DFT results

| Compound | Symmetry | System | Method | Remark | Result | expt. |
|---|---|---|---|---|---|---|
| GdB2C2 | P4/mbm, No. 127 | - | r2SCAN, Reuss's bound at 300 K | - | Reuss bulk modulus at 300 K by r2SCAN 151.8 GPa | - |
| AgHg2AlTe4 (silver mercury aluminum telluride) | I-42m, No. 121 | - | Boltzmann equation in the hybrid HSE06 | - | share of the lattice thermal conductivity that is tunnelling between modes at 300 K by the Boltzmann equation in HSE06 6.35 %; ratio of the lattice thermal conductivity in HSE06 at 300 K in the best direction to that in the worst 1.13; lattice thermal conductivity in HSE06 at 300 K in the worst direction 1.09 W/(m K); mean width of the phonons, as a share of their frequency, in HSE06 at 300 K 5.0 %; mean lattice thermal conductivity at 300 K by the Boltzmann equation in HSE06 1.18 W/(m K) | - |
| Ag2HgGeTe3Se | Cm, No. 8 | temperature: 300 | HSE06 | - | share of the heat-carrying phonons' scattering that is by four-phonon collisions at 300 K by the Boltzmann equation in HSE06 33.3 %; free path beyond which half of the heat is carried at 300 K by the Boltzmann equation in HSE06 27.7 nm | - |
| Zr4Fe2N (zirconium iron nitride) | Fd-3m, No. 227 | - | r²SCAN | - | energy of formation -0.62 eV per atom | - |
| ReTeSe | F-43m, No. 216 | - | perturbation theory (r2SCAN) | - | electronic permittivity, as AMSET was given it 16.4 | - |
| CdZnTeS | R3m, No. 160 | - | r²SCAN | - | lattice thermal conductivity along a at 300 K by the Boltzmann equation in r2SCAN 11.22 W/(m K); lattice thermal conductivity along b at 300 K by the Boltzmann equation in r2SCAN 11.22 W/(m K); lattice thermal conductivity along c at 300 K by the Boltzmann equation in r2SCAN 8.34 W/(m K); free path beyond which half of the heat is carried at 300 K by the Boltzmann equation in r2SCAN 139.7 nm; mean lattice thermal conductivity with one isotope of each element at 300 K by the Boltzmann equation in r2SCAN 10.64 W/(m K); share of the heat-carrying phonons' scattering that is by four-phonon collisions at 300 K by the Boltzmann equation in r2SCAN 21.4 % | - |
| intermetallic ScAg5 | C2/m, No. 12 | spin-orbit: if heavy | linear response in r2SCAN | - | electron-phonon coupling λ 0.26 | - |
| intermetallic ErFe4Al8 | I4/mmm, No. 139 | - | r²SCAN | - | volume 14.5 Å³ per atom | - |
| Lu2WO6 (lutetium tungsten oxide) | P2/c, No. 13 | - | HSE06 | - | net moment 0.00 μB per atom | - |
| Pb2Ti3O8 | C2/m | - | r2SCANh, of the electrons alone, at long wavelengths | - | birefringence 0.168; refractive index 2.272 | - |
| Ba2Cu2ThS5 (barium copper thorium sulfide) | C2/m, No. 12 | - | HSE06 | - | calculated band gap 1.66 eV | band gap = 1.86 eV (single crystal, single-crystal optical measurement) |
| intermetallic MgAg5Al2 | I4/mmm, No. 139 | - | G0W0@r2SCAN | - | lifetime of electrons at 2 eV by G0W0 19.7 fs; inelastic mean free path of electrons at 2 eV by G0W0 19.9 nm; inelastic mean free path of electrons at 5 eV by G0W0 3.8 nm; lifetime of holes at 2 eV by G0W0 12.6 fs; inelastic mean free path of holes at 2 eV by G0W0 10.1 nm | - |
| TiTa3N4 (titanium tantalum nitride) | Pm-3m, No. 221 | - | Meep, on r2SCAN | - | wire-grid extinction ratio at 365 nm 9.8 dB; wire-grid transmittance at 365 nm 53 % | - |
| ScC (scandium monocarbide) | Pnma, No. 62 | - | r²SCAN | - | spread of the superconducting gap over the Fermi surface in r2SCAN 67 %; coherence length without defects in r2SCAN 252 nm; London penetration depth without defects in r2SCAN 127 nm; product of λ and the phonons' mean square energy in r2SCAN 795 meV²; logarithmic mean energy of the phonons that couple in r2SCAN 36.7 meV | - |
| La3Zn4Ge4 (lanthanum zinc germanide) | Immm, No. 71 | - | r²SCAN | - | density 6.85 g/cm³; energy above competing phases -4 meV/atom; cohesive energy 3.71 eV/atom; states at Fermi level 0.33 per eV per atom | - |
| TiTeS | P2_1/m, No. 11 | - | r2SCAN+D4, for the best-conducting or the mean polarisation | above a zero of ε1 at 0.28 eV that is too damped to count | energy of the lowest plasmon for the best-conducting or the mean polarisation 6.51 eV | - |
| GdIrGe2 (gadolinium iridium germanide) | Immm, No. 71 | - | Meep, on r2SCAN | - | contrast of the mask's dense lines 94.3 %; mask's difference in best focus between two pitches 6.2 nm | - |
| intermetallic SrPd2Al5 | P4mm, No. 99 | - | r²SCAN | - | volume 19.4 Å³ per atom | - |
| Bi4Te2S | R-3m | - | r2SCAN+D4 | - | calculated band gap 0.00 eV | - |
| Ho3GaS6 (holmium gallium sulfide) | Cmc2_1, No. 36 | - | Boltzmann equation in r2SCAN | - | share of the lattice thermal conductivity that is tunnelling between modes in r2SCAN at 300 K 6.35 %; ratio of the best direction's lattice thermal conductivity to the worst's at 300 K by the Boltzmann equation in r2SCAN 1.44; lattice thermal conductivity in its worst direction at 300 K by the Boltzmann equation in r2SCAN 2.56 W/(m K); mean width of the phonons, as a share of their frequency, in r2SCAN at 300 K 1.6 %; mean lattice thermal conductivity at 300 K by the Boltzmann equation in r2SCAN 3.28 W/(m K) | - |
| K2PdF5 | P4/mmm | - | r²SCAN | - | net moment 0.00 μB per atom | - |
| Li3MoO4 (lithium molybdenum oxide) | Pmmn, No. 59 | - | Boltzmann equation in r2SCAN | - | share of the lattice thermal conductivity that is tunnelling between modes at 300 K by the Boltzmann equation in r2SCAN 4.34 %; mean width of the phonons, as a share of their frequency, at 300 K by the Boltzmann equation in r2SCAN 1.91 % | - |
| RbV4O10 (rubidium vanadium oxide) | C2/m, No. 12 | - | r²SCAN | the magnetic order is undecided | largest atomic moment 0.24 μB; magnetisation 0.00 T; size of the spin polarisation at Fermi level 0.00 %; lead of parallel spins over the best other order -1 meV per magnetic atom | - |
| α-copper(II) orthovanadate | - | - | r2SCAN+U | without scattering by spins | lattice thermal conductivity along a at 300 K by the Boltzmann equation in r2SCAN+U 3.22 W/(m K); lattice thermal conductivity along b at 300 K by the Boltzmann equation in r2SCAN+U 2.15 W/(m K); lattice thermal conductivity along c at 300 K by the Boltzmann equation in r2SCAN+U 3.20 W/(m K); lattice thermal conductivity in its best direction at 300 K by the Boltzmann equation in r2SCAN+U 4.08 W/(m K); mean lattice thermal conductivity with one isotope of each element at 300 K by the Boltzmann equation in r2SCAN+U 2.85 W/(m K) | - |